formula; symmetry; functional; remark; theoretical band gap [eV]; measured
ZnSb2O4; P42/mbc; HSE; -; 3.62; -
GaLaGeO5; Pbam; HSE; -; 4.98; -
skippenite (Bi2TeSe2); -; HSE06+D3; -; 1.04; Bi2TeSe2 (alloy, R-3m): band gap 0.25 eV (ARPES at 10-80 K)
TmCuO2; P63/mmc; r²SCAN; 4f levels left out; 2.90; -